{"compound": "lithium niobate-type magnesium metatitanate", "system": "-1% axial strain in the [0001] direction", "method": "PET-OMAD-S (machine-learned potential)", "lattice thermal conductivity at 300 K, averaged over x, y and z [W/mK]": 11.40, "basal-plane (⊥ c) lattice thermal conductivity at T = 300 K [W/mK]": 11.52, "c-axis lattice thermal conductivity at 300 K [W/mK]": 11.18, "directionally averaged lattice thermal conductivity at 300 K without isotope scattering [W/mK]": 11.52, "experiment": "unstrained MgTiO3 (R-3): thermal conductivity 7.53 W/(m K) (commercial dielectric ceramic grade), thermal conductivity 6.7 W/(m K) (ceramic, 298 K, 1.7% porosity)"}
{"compound": "Rb2Na2HgP2", "space_group": "R-3m", "method": "DFT-r2SCAN", "lattice thermal conductivity at 300 K, averaged over x, y and z [W/mK]": 0.704, "basal-plane (⊥ c) lattice thermal conductivity at T = 300 K [W/mK]": 0.674, "c-axis lattice thermal conductivity at 300 K [W/mK]": 0.766, "directionally averaged lattice thermal conductivity at 300 K without isotope scattering [W/mK]": 0.705}
{"compound": "ordered MgSn0.5Si0.5N2", "space_group": "I-42m", "system": "at a pressure of 5 GPa", "method": "PET-OMAD-S (machine-learned potential)", "lattice thermal conductivity at 300 K, averaged over x, y and z [W/mK]": 50.30, "basal-plane (⊥ c) lattice thermal conductivity at T = 300 K [W/mK]": 53.97, "c-axis lattice thermal conductivity at 300 K [W/mK]": 42.98, "directionally averaged lattice thermal conductivity at 300 K without isotope scattering [W/mK]": 56.24}
{"compound": "Mg5Zn2O7", "space_group": "I4/mmm", "system": "at 2.5 GPa", "method": "PET-MAD-S 1.6+D3(BJ) (machine-learned potential)", "lattice thermal conductivity at 300 K, averaged over x, y and z [W/mK]": 21.95, "basal-plane (⊥ c) lattice thermal conductivity at T = 300 K [W/mK]": 25.77, "directionally averaged lattice thermal conductivity at 300 K without isotope scattering [W/mK]": 22.91}
{"compound": "Mg2O3Zn", "space_group": "I4/mmm", "system": "-1.2% axial strain in the [110] direction", "method": "PET-MAD-S 1.6 (machine-learned potential)", "lattice thermal conductivity at 300 K, averaged over x, y and z [W/mK]": 19.00, "basal-plane (⊥ c) lattice thermal conductivity at T = 300 K [W/mK]": 21.15, "directionally averaged lattice thermal conductivity at 300 K without isotope scattering [W/mK]": 19.72}
{"compound": "ordered Mg0.75Zn0.25O", "space_group": "Cmmm", "system": "at a pressure of 4 GPa", "method": "DFT-r2SCAN", "lattice thermal conductivity at 300 K, averaged over x, y and z [W/mK]": 24.79, "directionally averaged lattice thermal conductivity at 300 K without isotope scattering [W/mK]": 26.07}
{"compound": "zinc-blende gallium(III) nitride", "system": "at a pressure of 12 GPa", "method": "DFT-PBEsol", "lattice thermal conductivity at 300 K, averaged over x, y and z [W/mK]": 269.3, "directionally averaged lattice thermal conductivity at 300 K without isotope scattering [W/mK]": 352.4, "experiment": "GaN (P63mc): thermal conductivity 2.2 W/(cm K) (n-type)"}
{"compound": "1T-HfS2", "space_group": "P-3m1", "system": "+1.5% shear strain between [1-100] and [11-20]", "method": "PET-OMAD-S+D3(BJ) (machine-learned potential)", "lattice thermal conductivity at 300 K, averaged over x, y and z [W/mK]": 11.93, "basal-plane (⊥ c) lattice thermal conductivity at T = 300 K [W/mK]": 16.05, "c-axis lattice thermal conductivity at 300 K [W/mK]": 3.694, "directionally averaged lattice thermal conductivity at 300 K without isotope scattering [W/mK]": 12.04}
{"compound": "Ge3Sn", "space_group": "R-3m", "method": "PET-OMat-S (machine-learned potential)", "remark": "metallic, and in good metals electrons carry most of the heat; the lattice part leaves out scattering by electrons, so may be too high", "lattice thermal conductivity at 300 K, averaged over x, y and z [W/mK]": 17.64, "basal-plane (⊥ c) lattice thermal conductivity at T = 300 K [W/mK]": 19.75, "c-axis lattice thermal conductivity at 300 K [W/mK]": 13.43, "directionally averaged lattice thermal conductivity at 300 K without isotope scattering [W/mK]": 19.05}
{"compound": "hafnium orthosilicate", "space_group": "P-421m", "method": "PET-OMAD-S (machine-learned potential)", "lattice thermal conductivity at 300 K, averaged over x, y and z [W/mK]": 4.748, "basal-plane (⊥ c) lattice thermal conductivity at T = 300 K [W/mK]": 5.140, "c-axis lattice thermal conductivity at 300 K [W/mK]": 3.964, "directionally averaged lattice thermal conductivity at 300 K without isotope scattering [W/mK]": 4.759, "experiment": "HfSiO4 (I41/amd): thermal conductivity 13.3 W/(m K) (polycrystal, 97.6% dense, 303 K, laser flash and hot disk)"}
{"compound": "CdO3Zn2", "space_group": "Imm2", "method": "PET-MAD-S 1.6+D3(BJ) (machine-learned potential)", "lattice thermal conductivity at 300 K, averaged over x, y and z [W/mK]": 16.54, "directionally averaged lattice thermal conductivity at 300 K without isotope scattering [W/mK]": 17.43}
{"compound": "KCuTe", "space_group": "P63/mmc", "method": "PET-OMat-S+D3(BJ) (machine-learned potential)", "lattice thermal conductivity at 300 K, averaged over x, y and z [W/mK]": 2.705, "basal-plane (⊥ c) lattice thermal conductivity at T = 300 K [W/mK]": 3.449, "c-axis lattice thermal conductivity at 300 K [W/mK]": 1.219, "directionally averaged lattice thermal conductivity at 300 K without isotope scattering [W/mK]": 2.737}
{"compound": "HgMgSe3Zn", "space_group": "Cm", "method": "DFT-r2SCAN", "remark": "doubtful", "lattice thermal conductivity at 300 K, averaged over x, y and z [W/mK]": 1.988, "directionally averaged lattice thermal conductivity at 300 K without isotope scattering [W/mK]": 2.015}
{"compound": "TiGeO4", "space_group": "I-4m2", "system": "1 + 1 superlattice", "method": "DFT-PBEsol", "remark": "doubtful: two programs disagree under PBEsol", "lattice thermal conductivity at 300 K, averaged over x, y and z [W/mK]": 20.04, "c-axis lattice thermal conductivity at 300 K [W/mK]": 14.96, "directionally averaged lattice thermal conductivity at 300 K without isotope scattering [W/mK]": 20.37}
{"compound": "rhombohedral potassium niobium oxide", "method": "DFT-r2SCAN", "lattice thermal conductivity at 300 K, averaged over x, y and z [W/mK]": 8.975, "basal-plane (⊥ c) lattice thermal conductivity at T = 300 K [W/mK]": 9.294, "c-axis lattice thermal conductivity at 300 K [W/mK]": 8.336, "directionally averaged lattice thermal conductivity at 300 K without isotope scattering [W/mK]": 9.031, "experiment": "KNbO3 (orthorhombic, Amm2): thermal conductivity 4 W/(m K)"}
{"compound": "HgTe", "space_group": "F-43m", "method": "DFT-r2SCAN", "remark": "doubtful: two programs disagree under PBEsol", "lattice thermal conductivity at 300 K, averaged over x, y and z [W/mK]": 1.252, "directionally averaged lattice thermal conductivity at 300 K without isotope scattering [W/mK]": 1.254, "experiment": "thermal conductivity 0.02 W/(cm K)"}